First-principles data

With PBE, we obtain for half-Heusler HfPtGe a hole mass (harmonic mean over directions) of 0.298 m_e.
Calculations on AuCuSn2 (space group P-3m1) (-3% uniaxial strain along [1-100]) with PBE (remark: doubtful) yield an energy relative to the unstrained cell of 2.263 meV/atom.
With r2SCAN+D4, we obtain for portlandite (CaH2O2) (ε_biax = +4.5% in the (0001) plane, all other strains zero) an energy relative to the unstrained cell of 16.72 meV/atom and a mean in-plane stress, positive in tension of 5.694 GPa.
Calculations on Hg5Se2Te3 (space group R3m) (+3% biaxial strain in the (001) plane, other dimensions held) with SevenNet-l3i5 (machine-learned potential) yield an energy relative to the unstrained cell of 15.83 meV/atom and a mean in-plane stress, positive in tension of 2.289 GPa.
With PET-OMAD-S (machine-learned potential), we obtain for ordered Ga0.5Al0.5Sb (space group P-4m2, #115) a volume of 28.8 Å³ per atom.
With PBEsol, we obtain for BiMnO3 (space group R3c) a net moment of 0.80 μB per atom. When BiMnO3 (monoclinic distorted perovskite, C2/c) is measured, the saturation moment per atom is 0.784 μB (magnetization).
Calculations on AlB2-type YSi2 (ε_biax = +3% in the (0001) plane) with PBEsol (remark: without LO-TO splitting) yield a top optical phonon of 349 cm⁻¹.
Calculations on cementite-type Ni3C (uniaxially strained by +3.6% along [001]) with r2SCAN yield a lattice constant a of 4.840 Å, a lattice constant b of 6.631 Å, a lattice constant c of 4.591 Å, a density of 8.478 g/cm³, a mean distance to the nearest neighbour of 1.927 Å and a shortest distance from Ni to its first shell of neighbours of 1.912 Å. In experiments on unstrained Ni3C (trigonal, R-3c), the density is 7.957 g/cm³.